First-principles data

According to PBE0, the (11-20) face of Ga5P3As2 [#160] (slab thickness = 5.9 Å) has a computed direct gap E_g,dir of 1.922 eV. Experimentally, GaP0.6As0.4 (alloy, F-43m) has a smallest direct gap of 2.16 eV (polycrystal, 1e+17 carriers per cm³, 300 K, electroreflectance).
At the DFT (r2SCAN) level, a (110) surface slab of EuO (t ≈ 9 Å, outermost Eu atoms replaced with Ce) shows a vacuum work function of 2.47 eV.
According to DFT (r2SCAN), the (11-20) surface of In5P4As [R3m] (4.2 Å film) has a specific surface energy of 0.55 J/m².
At the SevenNet-0 (machine-learned potential) level, a neutral nitrogen-site vacancy (next to 1 Ge and 2 Si) in GeSi5N8 [#82] (28 atoms per supercell, pure elements as reference) shows a formation energy of 3.63 eV.
At the DFT-PBEsol level, a two-dimensional crystal of WNbTe4 shows a vacuum work function of 4.99 eV.
At the DFT-PBE level, the (010) surface of Fe3Ni2 [Fmmm] (7.6 Å film) shows a vacuum work function of 4.67 eV.
At the DFT-PBEsol level, the (110) surface of rock-salt TaC [Fm-3m] (7.9 Å film) shows a DOS within ~0.2 eV of E_F of 0.441 states/eV per atom.
At the GFN1-xTB (tight binding) level, Al4P2AsSb [#25] shows an aggregate shear-wave velocity V_S of 2.869 km/s and a Θ_D (elastic) of 340.4 K.
According to DFT (r2SCAN), B substituting for C in V2CN [P4/mmm] (1 in 8) has a DOS within ~0.4 eV of E_F of 0.650 states/eV per atom.
According to TPSS, the (11-20) face of Mg2PCl [#156] (slab thickness = 9.9 Å) (remark: doubtful: it includes the strain energy of another functional's geometry) has a specific surface energy of 0.62 J/m².
According to DFT-PBEsol, a bismuth substitutional on tellurium in ZnHgTe2 [#115] (25% Bi doping) has a unit-cell parameter c of 6.572 angstrom, a doped-site bond distance d_avg, averaged over the 4 nearest neighbours of 2.757 angstrom and a relative change in volume per atom of 1.106 %.
According to HSE06@PBE, the (100) face of HfLi2O3 [#12] (slab thickness = 18.7 Å) has a computed direct gap E_g,dir of 6.395 eV.
According to PBE0, the (001) face of MoW2SiGe5 [#5] (slab thickness = 6.7 Å) has a computed energy gap of 0.00 eV.
According to DFT (r2SCAN), B substituting for N in rock-salt HfN [Fm-3m] (1 in 16) has a DOS within ~0.4 eV of E_F of 0.283 states/eV per atom.
According to DFT-PBE, Hg substituting for Zn (site 2 of 2) in CdZn2S3 [R3] (1 in 8) has a substitution energy of 1.44 eV.
At the hybrid DFT (HSE06) level, a neutral N vacancy in zinc-blende ScN [F-43m] (32-atom cell) shows a computed largest eigenvalue gap in the neighborhood of the Fermi level of 1.810 eV, a computed energy of the lowest unoccupied state relative to the highest occupied state of 0.000 eV, a total spin magnetic moment of the cell of 1 μ_B and a largest atomic spin magnetic moment of 0.045 μ_B. Measurements on undoped ScN (Fm-3m) find a band gap of 0.9 eV.
At the SevenNet-0 (machine-learned potential) level, the (100) surface of PtNi3 [C2/m] (4.2 Å film) shows a specific surface energy of 1.71 J/m².
According to DFT (LDA), a nitrogen substitutional on carbon (site 2 of 6) in ZrSiC2 [#156] (1 out of 24) (remark: doubtful) has a total spin magnetic moment of the cell of 0.000 μ_B and a largest atomic spin magnetic moment of 0.000 μ_B.
At the DFT-PBE level, a potassium substitutional on sodium in InNaCs2F6 double perovskite (1 out of 4) shows a computed largest eigenvalue gap in the neighborhood of the Fermi level of 5.330 eV and a computed energy of the lowest unoccupied state relative to the highest occupied state of 5.330 eV.
According to HSE06@PBE, ZnBe3STeSe2 [#8] has a computed energy gap of 2.54 eV.
According to DFT-PBEsol, Ga2B4GeP5 [#8] (pair in the close arrangement) has a minimum distance between the two germanium atoms of 3.203 angstrom.
At the DFT (r2SCAN) level, a neutral nitrogen-site vacancy (next to 2 Al, 3 In and 1 Sc) in AlIn3Sc3N7 [#8] (28 atoms per supercell, pure elements as reference) (remark: doubtful: it includes the strain energy of another functional's geometry) shows a formation energy of 2.97 eV.
At the DFT (LDA) level, Ni2KSe2 [#139] shows a DOS within ~0.2 eV of E_F of 1.128 states/eV per atom.
At the SevenNet-l3i5 (machine-learned potential) level, a neutral titanium-site vacancy (site 2 of 2) in Ti3NbO8 [#65] (24 atoms per supercell, pure elements as reference) shows a formation energy of 8.77 eV.
According to PET-OMat-S (machine-learned potential), the (10-10) face of w-BN (slab thickness = 8.9 Å) has a specific surface energy of 2.04 J/m².
According to PBE+D3(BJ), a two-dimensional crystal of InSbTe3 [#160] (layer count 1) has a cleavage energy of 0.46 J/m².
According to DFT (LDA), the (11-20) face of Sr2H3I [#164] (slab thickness = 6.4 Å) (remark: doubtful: it includes the strain energy of another functional's geometry) has a specific surface energy of 0.57 J/m².
At the HSE06@PBE level, the (001) face of γ-TeO2 (slab thickness = 8.8 Å) shows a computed direct gap E_g,dir of 4.205 eV. Experimentally, bulk TeO2 (alpha-TeO2 (paratellurite), P41212) has a smallest direct gap of 3.79 eV (powder, diffuse reflectance spectroscopy).
According to DFT-PBEsol, Al3In5Ga2As10 [Pm] has an average distance from In to its 4 nearest neighbors of 2.612 angstrom and an average distance from Al to its 4 nearest neighbors of 2.470 angstrom.
At the DFT (r2SCAN) level, Ga2Li3 [#166] shows a DOS within ~0.2 eV of E_F of 0.177 states/eV per atom.
At the PET-OMat-S (machine-learned potential) level, a neutral molybdenum-site vacancy in Cr2MoSi6 [#21] (36 atoms per supercell, pure elements as reference) shows a formation energy of 2.82 eV.
According to PET-OMat-S (machine-learned potential), WMo2Ti3Se12 [#189] (remark: doubtful: it includes the strain energy of another functional's geometry) has an energy of mixing ΔE_mix (reference states: TiMoSe4 and TiWSe4, both in space group P-6m2) of 0.255 meV/atom.